Computed values

We ran SOGGA on Y2Co4Si3P (P4mm) (AFM, alternating (001) planes) and found that its calculated band-gap energy is 0.00 eV.
In the lab, ThNF (R-3m) shows a band gap of 3.0 eV (approximate experimental value). When ThNF (thorium nitride fluoride) (R-3m) is calculated with sX-LDA, the calculated band-gap energy is 2.89 eV.
When InSbF6 (R-3) (in the unit cell of InAsF6) is calculated with PBEsol (remark: doubtful: two programs disagree under PBEsol), the calculated band-gap energy is 2.77 eV.
When Sn9Si2C (P3m1) is calculated with PBEsol+SOC, the calculated band-gap energy is 0.00 eV.